First-principles data

crystal & space group & system & experiment & method & computed energy gap [eV] \\
\hline
HfO8SnZr2 & Pmm2 & on the lattice of HfZr2TiO8 & - & PBE & 2.67 \\
wurtzite BeS & - & - & BeS (F-43m): band gap 5.5 eV & PBE0 & 5.44 \\
MoSSe3W & P3m1 & +3% biaxial strain in the (0001) plane, other dimensions held & - & HSE06@PBE & 0.78 \\
HfS4Sn & P-3m1 & - & - & GW (G0W0 from PBE) & 1.82 \\
Zr3Si3N8 & R3 & -2.4% biaxial strain in the (0001) plane & - & mBJ & 3.33 \\
Li2NbO6Ta & C2/m & +2.4% uniaxial strain along [100] & - & HSE06@PBE & 5.73 \\
AgLuSe2 & P212121 & +2.4% uniaxial strain along [100] & - & r2SCAN & 1.61 \\
As2GeK2 & Ibam & - & - & PBEsol & 0.78 \\
MgNi4S6 & R-3 & - & - & PBEsol & 0.00 \\
Ti2SiGe & Pmmm & +1.6% uniaxial strain along [100], other dimensions held & - & PBEsol & 0.00 \\
alpha-Ta5Si3 & I4/mcm & -1% biaxial strain in the (110) plane & unstrained Ta5Si3 (I4/mcm): band gap 0 eV (metallic, no gap) & PBEsol & 0.00 \\
CuNbO3 & R-3c & - & CuNbO3 (C2/m): band gap 2.0 eV & PBE & 0.33 \\
ordered PdGe0.5Si0.5 & P21 & on the lattice of Ni2GeSi & - & r²SCAN+rVV10 & 0.00 \\
Ge5Si & P3m1 & +2.25% biaxial strain in the (11-20) plane, other dimensions held & - & GFN1-xTB (tight binding) & 0.00 \\
KLiS2Zn & I-4m2 & - & - & HSE06@PBE & 3.71 \\
ordered MoS1.5Se0.5 & P3m1 & +1% uniaxial strain along [11-20] & MoS1.5Se0.5 (alloy, P63/mmc): optical gap 1.79 eV (1 layer, photoluminescence) & HSE06@PBE & 1.16 \\
AuPdSn2 & P-31m & at 4 GPa & - & PBE & 0.00 \\
Co2Fe3Ni7 & Pmm2 & - & - & MS2 & 0.00 \\
AlIn2P2Sb & P3m1 & on the lattice of In2AlAs2Sb & - & HSE06 & 0.00 \\
AgTe2Y & P-421m & +2% uniaxial strain along [110], other dimensions held & - & PBE0@PBE & 2.33 \\
Nb2O5 & Cmmm & +1% uniaxial strain along [001] & unstrained Nb2O5 (Pbam): band gap 3.35 eV (powder, diffuse reflectance) & r2SCAN & 1.94 \\
2H-WS2 & P63/mmc & - & band gap 1.35 eV (indirect) & HSE06@PBE & 1.46 \\
SnSe2 & - & sheet & - & HSE06 & 1.51 \\
Hf2O6PbSn & Amm2 & - & - & PBE0@PBE & 4.02 \\